DFT results

Crystal; Symmetry; System; Method; Result; measured
Ge3Si3N8; R3; C substituting for N (next to 3 Si), 1 in 16; DFT-PBE; "a 9.527 Å; unit-cell parameter c 5.758 Å; average nearest-neighbor distance at the 3-coordinate dopant site 1.878 Å; relative change in volume per atom 1.185 %"; -
1T-SnSe2; P-3m1; Fe substituting for Sn, under -1% of biaxial strain in the (0001) plane, 1 in 9; rev-vdW-DF2; "a 3.803 Å; unit-cell parameter c 5.799 Å; average nearest-neighbor distance at the 6-coordinate dopant site 2.425 Å; relative change in volume per atom -5.836 %"; -
ordered Hf0.5Zr0.5O2; -; atomically thin sheet; DFT-PBEsol; "a 3.228 Å; lattice parameter b 5.593 Å; mean nearest-neighbor separation 2.089 Å; distance between the outermost atomic planes 1.919 Å; average distance d_avg from Hf to the 6 nearest atoms 2.088 Å"; -
monoclinic MoTe2; -; -; PBE+D3(BJ); "a 6.330 Å; lattice parameter b 3.462 Å; unit-cell parameter c 13.20 Å; calculated density 8.085 g/cm3; mean nearest-neighbor separation 2.722 Å; β (conventional cell) 94.13 degrees"; a = 6.339, b = 3.466, c = 13.844 Å (1T' monoclinic, X-ray diffraction, on the paper's own axes), density = 7.67 g/cm³ (β, monoclinic)